| crystal | space group | case | theory | remark | static k value | observed |
|---|---|---|---|---|---|---|
| KNa2PO3S | Cm | - | DFT-r2SCAN | - | 6.5 | - |
| NaLuS2 | R-3m | - | DFT-PBEsol | - | 13.3 | - |
| Li2CdSnS4 | I-42m | +1.5% (001) biaxial strain | DFT-PBEsol | - | 8.5 | - |
| TeO3 | R-3c | uniaxial [0001] strain of +3%, laterally clamped | DFT-PBEsol | doubtful | 15.6 | - |
| Ba2InRh3O8 | R3m | - | DFT-PBEsol | doubtful | 13.7 | - |
| defect stannite ZnGa2Se4 | I-42m | - | N12 | doubtful | 10.5 | - |
| orthorhombic BeSiN2 | Pna21 | +1.6% (001) biaxial strain | DFT-PBEsol | - | 9.0 | - |
| KC2O2 | C2/m | fixed RbC2O2 cell | DFT-PBEsol | - | 8.0 | - |
| CuAlS2 | P-4m2 | - | DFT-PBEsol | - | 8.9 | CuAlS2 (I-42d): static permittivity 7 |
| CdZn2SSe2 | Cm | uniaxial [100] strain of +3%, laterally clamped | DFT-PBEsol | doubtful | 10.9 | - |
| NiAs-type MgTe | - | - | DFT-r2SCAN | - | 18.4 | MgTe (β, wurtzite, P63mc): static permittivity 6.1 |
| KI2 | R-3m | - | r2SCAN+D3(BJ)-ATM | - | 13.3 | - |
| GeO2 | I41/amd | - | DFT-r2SCAN | - | 10.8 | GeO2 (P42/mnm): static permittivity 14.5 (single crystal, in the basal plane, infrared reflectance) |
| Ca4P2ClI | R-3m | - | DFT-PBEsol | - | 13.5 | - |
| MgZn3S3Se | Amm2 | -3% equibiaxial strain in (001), other strain components zero | DFT-PBEsol | - | 8.2 | - |
| Rb4AuBr2Cl | P2/m | - | DFT-r2SCAN | - | 5.2 | - |
| chalcopyrite MgSiAs2 | I-42d | - | r2SCAN+D3(BJ)-ATM | - | 10.7 | - |
| Cs2Rb2BeAsP | R3m | - | DFT-r2SCAN | - | 8.5 | - |
| Mg2SnGeAs2P2 | C2 | - | DFT-PBEsol | doubtful | 13.3 | - |
| BaSr3SbBr5 | Imm2 | -1.6% biaxial strain in the (010) plane | DFT-PBEsol | doubtful | 9.0 | - |
| orthorhombic LaInO3 | Pnma | - | DFT-r2SCAN | - | 24.6 | static permittivity 39 (perovskite) |
| RbIrS2 | P-3m1 | fixed KIrS2 cell | DFT-r2SCAN | - | 9.3 | - |
| Cs2PbBr4 | C2/m | +2% biaxial strain in the (010) plane | DFT-PBEsol | - | 11.9 | - |
| CsAt | Pm-3m | - | r2SCAN+D3(BJ)-ATM | - | 6.9 | - |
| K3AuO2 | Ibam | - | r2SCAN+D3(BJ) | - | 7.8 | - |
| LiCuAl2Se4 | I-4 | - | DFT-r2SCAN | - | 7.8 | - |
| cubic pyrochlore Ca2Ta2O7 | - | P = 7.5 GPa | DFT-r2SCAN | doubtful: two programs disagree under PBEsol | 47.0 | Ca2Ta2O7 (monoclinic weberite polytype) at ambient pressure: static permittivity 22.6 (ceramic, microwave frequency, corrected for porosity) |
| CaPdBi2O6 | R3 | - | DFT-PBEsol | doubtful | 34.4 | - |
| thortveitite (Sc2Si2O7) | C2/m | +1.5% (100) biaxial strain | r2SCAN+D3(BJ)-ATM | - | 9.9 | - |
| PNO | I212121 | +1.6% axial strain in the [100] direction | DFT-PBEsol | - | 6.3 | - |
| NaAgCdSiS2Se2 | P1 | - | DFT-PBEsol | - | 9.3 | - |
| NaSbO2 | C2/c | - | DFT-r2SCAN | - | 18.0 | - |